First-principles data

Q: What does r²SCAN give for Pd4Te in Cmcm?
A: The cell volume per atom is 18.7 Å3/atom.

When LuPt2Si2 (I4/mmm) is measured, the volume is 16.67 Å³/atom (diffraction).
Task: estimate the r²SCAN result for LuPt2Si2 in I4/mmm.
Answer: cell volume per atom 16.7 Å3/atom

When Li2WO4 (C2/c) is measured, the volume is 10.36 Å³/atom (diffraction).
Task: estimate the PBE0 result for Li2WO4 in I-42d.
Answer: cell volume per atom 12.7 Å3/atom

Task: estimate the r2SCAN+rVV10 result for CsTh2N3 in P-3m1.
Answer: cell volume per atom 20.4 Å3/atom

Q: What does r2SCAN+rVV10 give for CdSnCl6 in P312?
A: The cell volume per atom is 24.2 Å3/atom.

Q: What does r2SCAN+D4 give for CuKrI in P4/nmm?
A: The cell volume per atom is 33.6 Å3/atom.

As measured, LaScO3 (Pnma) has a volume of 13.31 Å³/atom (diffraction).
Task: estimate the r2SCAN+rVV10 result for orthorhombic LaScO3.
Answer: cell volume per atom 13.2 Å3/atom

Experimentally, AlAs (F-43m) has a volume of 22.67 Å³/atom (diffraction).
Q: What does r2SCAN+rVV10 give for wurtzite AlAs in P63mc?
A: The cell volume per atom is 22.7 Å3/atom.

Q: What does r²SCAN give for ScRhP in P-62m?
A: The cell volume per atom is 15.1 Å3/atom.

Q: What does r²SCAN give for GdY2Cd3 in P4/mmm?
A: The cell volume per atom is 26.3 Å3/atom.

Task: estimate the r²SCAN result for cubic Zr2C in Fd-3m.
Answer: cell volume per atom 17.5 Å3/atom

Q: What does r²SCAN give for YNpMg2Ni8 in R3m?
A: The cell volume per atom is 14.0 Å3/atom.